First-principles data

Crystal, observed, Method, Remark, Heat of formation [eV atom⁻¹]
rhombohedral indium monoselenide, "formation enthalpy = -118 kJ/mol, or -0.611 eV per atom (at 298 K)", PBEsol+D3(BJ), doubtful: it includes the strain energy of another functional's geometry, -0.42